Calculated properties

| Formula | Space group | Case | Functional | Remark | Result | observed |
|---|---|---|---|---|---|---|
| polar orthorhombic ZrO<sub>2</sub> (space group 29) with cation-site Ba at 6.25% and compensating O vacancies on 3.12% of the O sublattice | - | stress-free, one quasi-random Zr30Ba2O62 cell | DFT (LDA) | not checked against measurements | lattice constant a 5.254 Å; b 5.012 Å; lattice parameter c 5.089 Å | - |
| polar orthorhombic (Pca21) ZrO2 with Co on 9.38% of the cation sites and compensating vacancies on 4.69% of the O sites | - | stress-free, one quasi-random Zr29Co3O61 cell | DFT-PBEsol | not checked against measurements | lattice constant a 5.226 Å; b 5.036 Å; lattice parameter c 5.092 Å | - |
| SrAg<sub>5</sub> | #191 | - | DFT-r2SCAN | - | a 5.7015 Å; c 4.6088 Å | a = 5.644, c = 4.631 Å (diffraction) |
| polar Pca2₁ phase of Hf<sub>0.5</sub>Zr<sub>0.5</sub>O<sub>2</sub> doped with N on 3.12% of anion sites and compensated by vacancies on 1.56% of O sites | - | (001) film at 0% biaxial strain, one quasi-random Hf16Zr16O61N2 cell | DFT-PBEsol | not checked against measurements | lattice constant a 5.238 Å; b 5.036 Å; lattice parameter c 5.074 Å | - |